Simulation summary

We ran revPBE on an atomically thin sheet of ZrSnSe4 (in-plane strain: +1.5%, biaxial) and found that its vacuum work function is 5.95 eV.

When tetragonal PbFe2SnO6 in P4/mmm (pressurized to 6 GPa) is calculated with SCAN, the net spin moment is 0.72 μ_B/atom.

When orthorhombic Mn2B2C in Cmcm is calculated with DFT-PBE, the formation energy is 0.08 eV atom⁻¹.

We ran PBE0 on rhombohedral InGaPSb in R3m and found that its calculated minimum direct band gap is 1.363 eV.

When monoclinic ZrTi3Si2Ge2 in Pm (pressurized to 8 GPa) is calculated with DFT-PBE, the density of states within about 0.2 eV of the Fermi energy is 0.390 states/eV per atom.

When tetragonal SnO2 in P4_2/mnm (cell parameters taken from TiO2) is calculated with GW (G0W0@PBE), the calculated energy band gap is 5.02 eV. Experimentally, unstrained SnO2 (P42/mnm) has a band gap of 3.5 eV (approximate).

We ran Stillinger-Weber (force field) on Hg3S2Te in P3m1 (remark: without LO-TO splitting) and found that its highest phonon wavenumber at q = 0 (without LO–TO splitting) is 338 cm^-1.

We ran DFT-PBEsol on Ba2BiTaO6 in C2/m and found that its bulk elastic modulus is 134 GPa.

When tetragonal Sr3Ti2SnO9 in P4/mmm (under uniaxial strain of +1.2% in the [100] direction) is calculated with DFT-PBE, the calculated energy band gap is 1.79 eV.

We ran DFT-PBEsol on monoclinic YNbO4 in P2_1 (under uniaxial strain of +1.5% in the [001] direction) and found that its largest Nb–ligand distance in the first coordination shell is 2.184 angstrom and its avg. transverse strain εT is -0.302 %.

We ran DFT (LDA) on orthorhombic NiSi in Pmmn (+2.4% (010) biaxial strain) and found that its volume is 11.1 A^3/atom. In experiments on unstrained NiSi (Pnma), the volume is 12.15 Å³/atom (diffraction).

When tetragonal YAgTe2 in P-42_1m (under uniaxial strain of -2% in the [110] direction) is calculated with DFT-PBE, the calculated minimum direct band gap is 0.846 eV.

We ran DFT-r2SCAN on monoclinic NaMn2SnF9 in C2/c and found that its largest atomic spin magnetic moment is 3.820 μB.

We ran DFT-PBEsol on tetragonal Sr2HfSnO6 in P4/mmm (pressurized to 10 GPa) and found that its electron effective mass m* is 0.33 m0.

We ran PW91 on monoclinic Li2AgAl3O6 in C2/m and found that its formation energy is -2.44 eV atom⁻¹.

When an atomically thin sheet of GaTe is calculated with HSE06@PBE, the calculated minimum direct band gap is 2.726 eV.

When MgZn2O3 in P3m1 (P3m1 order with 17% unlike pairs) is calculated with DFT-PBE, the formation energy is -1.85 eV atom⁻¹.

We ran DFT-r2SCAN on tetragonal Cd4SnS3Te2 in I4mm (cell parameters taken from Pb4SnS3Te2) and found that its mean nearest-neighbour distance is 2.598 angstrom and its mean distance d_avg of the 6 nearest atoms from the Cd site is 2.999 angstrom.

When hexagonal WMoS4 in P-6m2 is calculated with PBE+D3(BJ), the bulk elastic modulus is 64 GPa.

When trigonal Co3Cu in P-3m1 (-0.75% (11-20) biaxial strain) is calculated with DFT-PBEsol, the unit-cell edge length a is 2.453 angstrom, the lattice constant c is 15.99 angstrom, the density is 9.516 g/cm³, the mean nearest-neighbour distance is 2.413 angstrom, the minimum first-shell coordination distance d_min of Co is 2.393 angstrom and the largest Co–ligand distance in the first coordination shell is 2.513 angstrom.

We ran PET-OMAD-S (machine-learned potential) on hexagonal Ca5Bi3 in P6_3/mcm and found that its Hill shear modulus is 24.07 GPa, its aggregate Young's modulus Y (VRH) is 58.35 GPa, its c11 is 80.14 GPa, its c12 is 20.35 GPa, its c13 is 15.97 GPa and its c33 is 48.77 GPa.

We ran GLLB-SC on trigonal SnSi4C5 in P3m1 (+2% strain along the [0001] axis, no transverse cell relaxation) and found that its calculated energy band gap is 1.75 eV.

When tetragonal BaTiO3 (under uniaxial strain of +2% in the [100] direction) is calculated with SevenNet-l3i5 (machine-learned potential) (remark: without LO-TO splitting), the highest phonon wavenumber at q = 0 (without LO–TO splitting) is 549 cm^-1. In experiments on unstrained BaTiO3 (P4mm), the highest zone-centre phonon is 515 cm⁻¹ (single crystal, Raman).

When rhombohedral Mn2SSe in R-3m is calculated with DFT-PBEsol, the min. optical phonon freq. at Γ (imag. as negative) is 92.18 cm^-1.